| Compound | Space group | System | Theory | Remark | Result | observed |
|---|---|---|---|---|---|---|
| Sr3Ga3Ge2SbO14 | P321 | +3% biaxial strain in the (0001) plane, other dimensions held | DFT (r2SCAN) | - | calculated electronic band gap 3.56 eV | - |
| A-lanthanum oxide | - | under uniaxial strain of -3% in the [112̄0] direction | DFT (r2SCAN) | without LO-TO splitting | highest optical phonon frequency at Γ 445 1/cm | unstrained La2O3 (P-3m1): highest zone-centre phonon 408 cm⁻¹ (single crystal, Raman spectroscopy) |
| Mg2 Se1 Te1 | R3̄m | - | DFT-PBEsol | - | volume per atom 23.0 Å³/atom | - |
| Ba3Mg3Sb2AsH3 | R3 | - | DFT-PBEsol | - | lowest optical phonon frequency at Γ (imaginary shown as negative) 67.34 1/cm; one-third of the trace of the high-frequency dielectric tensor 9.217; static refractive index n(0) averaged over directions 3.036 | - |
| As3 Ga1 In3 N1 | R3m | - | DFT (r2SCAN) | - | ρ 5.614 g/cc; mean nearest-neighbour (NN) spacing 2.431 Å; length of lattice vector a 4.077 Å; lattice constant c 40.25 Å; avg. NN distance at the N site (4 neighbors) 2.335 Å | - |
| Sc3RuGa3Ge2 | P-62m | - | SevenNet-0 (machine-learned potential) | - | elastic stiffness constant C44 35.32 GPa; ν_H 0.373; aggregate compressional wave velocity V_P 4.608 km s⁻¹; shear sound speed (polycrystalline) 2.072 km s⁻¹; θ_D from the mean sound velocity 268.9 K | - |
| S4 Se4 Ta1 V3 | P3m1 | - | rVV10 | without LO-TO splitting | highest optical phonon frequency at Γ 371 1/cm | - |
| wolframite nickel tungstate | - | +1.5% biaxial strain in (010), no Poisson relaxation | r²SCAN+rVV10 | not the ground state | highest spin moment of any atom 1.686 μB; E_strained − E_unstrained 6.084 meV/atom; mean in-plane stress (negative in compression) 5.959 GPa | unstrained NiWO4 (P2/c): ordered moment 2.25 μB (single crystal, for Ni, single-crystal neutron diffraction) |
| Ag1 As1 S4 Sn1 | Imma | - | DFT (r2SCAN) | - | ρ 4.600 g/cc; mean nearest-neighbour (NN) spacing 2.516 Å; length of lattice vector a 7.585 Å; b-axis lattice constant 7.678 Å; lattice constant c 10.66 Å; avg. NN distance at the As site (6 neighbors) 2.602 Å | - |
| KNa2H3 | Immm | - | DFT-PBEsol | - | one-third of the trace of the high-frequency dielectric tensor 3.046; static refractive index n(0) averaged over directions 1.745 | - |
| Ag2 Ni1 O4 Pd1 | P2/m | (001) biaxial strain, ε = +1% | vdW-DF-cx | - | volume per atom 12.6 Å³/atom | - |
| Al7 Cu1 | P4/mmm | - | r²SCAN+SOC | - | volume per atom 15.3 Å³/atom | - |
| HfTi2GeO8 | Immm | - | hybrid DFT (HSE06) | - | calculated electronic band gap 3.44 eV | - |
| copper(III) fluoride (CuF₃) | P6₃22 | -3% biaxial strain in (101̄0), no Poisson relaxation | DFT (r2SCAN) | - | E_strained − E_unstrained 13.89 meV/atom; mean in-plane stress (negative in compression) -7.477 GPa | - |
| ZnCd3S4 | P63mc | - | PET-OMat-S (machine-learned potential) | - | volume per atom 24.6 Å³/atom | - |
| Cs1 Li1 Te1 | P4/nmm | - | MACE-MPA-0 (machine-learned potential) | - | volume per atom 36.3 Å³/atom | - |
| Cd1 Sn2 Y1 | P4/mmm | - | r²SCAN-L | - | formation energy from the elements -0.41 eV atom⁻¹ | - |
| aluminum vanadate (AlVO₄) | F4̄3m | - | r²SCAN+D3(BJ)-ATM | without LO-TO splitting | highest optical phonon frequency at Γ 1059 1/cm | - |
| BiGaO3 | Pcca | +1.2% uniaxial strain along [001] | DD-r²SCANH | - | calculated electronic band gap 3.84 eV | - |
| barium hexafluoropalladate (BaPdF₆) | Fm3̄m | - | HLE17 | doubtful | average electron effective mass 1.59 m_e | - |
| Ba2 S3 Sn1 | P3̄m1 | - | DFT-PBEsol | - | ρ 4.647 g/cc; mean nearest-neighbour (NN) spacing 3.054 Å; length of lattice vector a 4.364 Å; lattice constant c 10.61 Å; avg. NN distance at the Ba site (6 neighbors) 3.126 Å | - |
| infinite-layer CaCuO₂ | - | under uniaxial strain of +1% in the [100] direction | MS-PBEl | - | volume per atom 12.2 Å³/atom | - |
| Al1 Ga3 P3 Sb1 | Pm | using the Ga₃AlSbAs₃ cell parameters | DFT (r2SCAN) | - | mean nearest-neighbour (NN) spacing 2.460 Å; avg. NN distance at the P site (4 neighbors) 2.465 Å | - |
| Au1 In1 Pd4 | C2/m | at 6 GPa | hybrid DFT (HSE06) | - | calculated electronic band gap 0.00 eV | - |
| Al1 Ca3 Ga2 Nb1 O14 Si2 | C2 | under uniaxial strain of +1% in the [100] direction | DFT (r2SCAN) | - | first-shell Ga bond distance (max.) 1.861 Å; mean ε_trans -0.284 % | - |
| Ag3 F7 Hf1 | Cm | - | DFT (r2SCAN) | doubtful | hole effective mass m_h* harmonically averaged over directions 7.803 m_e | - |
| Mg6 O8 Ti1 | Fm3̄m | - | r²SCAN+D3(BJ) | - | volume per atom 9.8 Å³/atom | - |
| In1 Pd1 Pt1 Y1 | F4̄3m | - | DFT (r2SCAN) | - | length of lattice vector a 6.752 Å; ρ 10.90 g/cc; mean nearest-neighbour (NN) spacing 2.924 Å | - |
| Ga1 La4 Mg2 N2 Tl1 | I4/mmm | - | optPBE-vdW | - | compression modulus 68 GPa | - |
| Cd2 Mg1 S4 Zn1 | Pm | - | DFT (r2SCAN) | - | avg. NN distance at the Zn site (4 neighbors) 2.378 Å | - |
| C2 Ge1 Si3 | I4̄m2 | - | DFT (LDA) | doubtful: it includes the strain energy of another functional's geometry | formation energy from the elements 0.18 eV atom⁻¹ | - |
| S4 Ti1 Zr1 | P1̄ | - | DFT (r2SCAN) | - | volume per atom 19.3 Å³/atom | - |